| crystal | symmetry | case | functional | remark | result | experiment |
|---|---|---|---|---|---|---|
| β-CdIn2Se4 | I-4 | - | r²SCAN | - | density 5.309 g cm⁻³; average nearest-neighbor distance 2.616 Å; lattice constant a 5.942 Å; lattice constant c 11.66 Å; average Cd-site bond length (4 nearest neighbors) 2.668 Å | density 5.54 g/cm³ (β), a = 5.81 Å (β, 300 K) |
| Pb2HfTiO6 | R3m | - | GGA-PBEsol | - | Debye characteristic temperature from elastic data 308.8 K | - |
| cubic SrF2 | Fm-3m | - | PBE+D4 | - | calculated direct band gap 6.928 eV | - |
| CsInS3 | P21/c | - | GGA-PBE | doubtful: it includes the strain energy of another functional's geometry | heat of formation -0.7 eV/atom | - |
| Al3Nb3N8 | Pm | on the lattice of Al3V3N8 | GGA-PBEsol | - | electron effective mass m* 0.87 m_0 | - |
| SnSiO4 | P63 | - | GGA-PBEsol | - | calculated energy gap 3.0 eV | - |
| Bi2OS2 | P4/nmm | - | vdW-DF-cx | - | calculated energy gap 0.9 eV | optical gap 0.99 eV (from a Tauc plot that assumes a direct transition, at an unstated temperature, by diffuse reflectance, on a powder) |
| Ca5CdO6 | Cm | under uniaxial strain of +0.75% in the [100] direction | PBE0+D4 | - | calculated energy gap 4.5 eV | - |